Computed values

| compound | space group | case | method | remark | result | experiment |
|---|---|---|---|---|---|---|
| EuPbTi2O6 | P4/mmm | - | revTPSS | - | calculated electronic band gap 0.00 eV | - |
| LiBeP | P4/nmm | +0.5% biaxial strain in the (001) plane | DFT (PBE) | - | E(ε) − E(0) 0.309 meV per atom; mean in-plane stress (negative in compression) 0.842 GPa | - |
| Mn3Co2Ni | P-3m1 | - | vdW-DF-cx | - | net magnetic moment μ 2.18 μB/atom | - |
| NiSi | Pmmn | uniaxial strain ε = -2.25% along [100] | DFT-LDA | - | average volume per atom 11.0 Å^3/atom | unstrained NiSi (Pnma): volume 12.10 Å³/atom (diffraction) |
| GaAlAsSb | P3m1 | uniaxial strain ε = -0.8% along [0001] | DFT (PBE) | - | cell parameter a 4.216 Å; c-axis length 6.895 Å; crystallographic density D_x 4.590 g/cm^3; avg. NN distance r_NN 2.538 Å; minimum first-shell distance around Sb 2.624 Å; distance from antimony to the furthest atom in its first coordination sphere 2.690 Å | - |
| GaSbPAs | R3m | - | DFT (PBEsol) | - | calculated electronic band gap 0.00 eV | - |
| ZnSn3O4 | I4mm | uniaxial strain ε = +2% along [001] | PBE+D3(BJ) | - | cell parameter a 5.436 Å; c-axis length 9.397 Å; crystallographic density D_x 5.806 g/cm^3; avg. NN distance r_NN 2.101 Å; minimum first-shell distance around Zn 2.020 Å; distance from zinc to the furthest atom in its first coordination sphere 2.020 Å | - |
| ZrTa2Mo3C6 | P2/m | biaxially strained by +2.4% in the (001) plane, cell otherwise fixed | DFT (PBE) | - | near-Fermi-level density of states (DOS, window half-width ≈ 0.4 eV) 0.436 states/eV per atom | - |
| Au5Sb | R32 | biaxially strained by +1.6% in the (0001) plane, cell otherwise fixed | WC | - | near-Fermi-level density of states (DOS, window half-width ≈ 0.2 eV) 0.270 states/eV per atom | - |
| ordered In0.5Ga0.5S | P-3m1 | - | PET-OMAD-S+D3(BJ) (machine-learned potential) | - | incompressibility 39 GPa | - |
| GeBi2Te4 | - | nanosheet, +1% in-plane biaxial strain | DFT (PBE) | doubtful | ionization potential (IP) 4.68 eV | - |
| Ta2WMoSi8 | Cmm2 | under biaxial strain of -2% in the (100) plane | DFT (PBE) | - | average volume per atom 13.7 Å^3/atom | - |
| α-HfNBr | - | under 4 GPa pressure | PBE+D3(BJ) | - | average volume per atom 19.2 Å^3/atom | HfNBr (Pmmn) at ambient pressure: volume 21.12 Å³/atom (diffraction) |
| In3GaSe3S | P3m1 | under biaxial strain of -0.5% in the (0001) plane | PBE+D3(BJ) | - | electron band mass 0.09 mₑ | - |
| orthorhombic NaTaO3 | Pnma | at 4 GPa | DFT (PBEsol) | - | calculated E_g^dir 2.799 eV | NaTaO3 (orthorhombic, Pnma) at ambient pressure: band gap 4.1 eV (direct) |
| Ba4Y2ScInSe10 | Cm | - | DFT-LDA | doubtful: it includes the strain energy of another functional's geometry | formation energy per atom -1.79 eV/atom | - |
| Au7Ag3Sn2Bi3 | P3m1 | - | DFT (PBE) | - | average volume per atom 23.8 Å^3/atom | - |
| Ga4PAsSb2 | Pm | uniaxial strain ε = -2.4% along [100] | DFT (PBE) | - | average volume per atom 25.7 Å^3/atom | - |
| BaBiO3 | Pm-3m | - | DFT (PBE) | - | average volume per atom 17.3 Å^3/atom | BaBiO3 (C2/m): volume 16.42 Å³/atom (diffraction) |
| CdZn3O4 | R3m | - | r2SCAN meta-GGA | - | calculated E_g^dir 0.535 eV | CdZn3O4 (alloy, P63mc): band gap 2.46 eV (film, near-band-edge luminescence) |
| BaB2ZrO6 | R-3 | -1% biaxial strain in the (0001) plane | DFT (PBEsol) | doubtful | hole effective mass (harmonic mean over directions) 4.757 mₑ | - |
| NaGdO2 | I41/amd | +2% biaxial strain in the (001) plane | PET-OMat-S (machine-learned potential) | without LO-TO splitting | top zone-centre optical mode 400 1/cm | - |
| V2CuGe4 | Cmcm | - | DFT (PBE) | - | net magnetic moment μ 0.00 μB/atom | - |
| SnSi5C6 | P31m | - | GFN1-xTB (tight binding) | - | calculated electronic band gap 2.83 eV | - |
| ordered Hf0.25Zr0.75Se2 | P-3m1 | - | GFN1-xTB (tight binding) | doubtful: it relaxed to a cell whose proportions differ from the given one's by over 8% | average volume per atom 24.7 Å^3/atom | - |
| ordered RuGe0.5Si0.5 | Pmc2_1 | - | MACE-MPA-0 (machine-learned potential) | - | incompressibility 194 GPa | - |
| Pb2HfTiO6 | Amm2 | - | DFT (PBE) | doubtful | c-axis length 5.983 Å; average nearest-neighbor distance at the 6-coordinate Hf site 2.093 Å | - |
| Mg2TlAlBr8 | Cmmm | - | DFT (PBEsol) | - | average volume per atom 28.9 Å^3/atom | - |
| AlBNAs | R3m | under biaxial strain of -0.75% in the (0001) plane | r2SCAN meta-GGA | - | average volume per atom 12.2 Å^3/atom | - |
| AlBN2 | P3m1 | -1.5% biaxial strain in the (0001) plane | HSE06 hybrid DFT | - | calculated electronic band gap 5.24 eV | - |
| PtPdNi2Si4 | Pm | - | SevenNet-0 (machine-learned potential) | - | average volume per atom 13.8 Å^3/atom | - |
| FeCoGa2 | P4/mmm | - | DFT (PBEsol) | - | near-Fermi-level density of states (DOS, window half-width ≈ 0.2 eV) 0.739 states/eV per atom; average Fermi velocity 2.680 10⁵ m/s; spin polarisation of the electronic states near the Fermi level -50.86 %; largest single-site spin moment (m_max) 0.487 μ_B | - |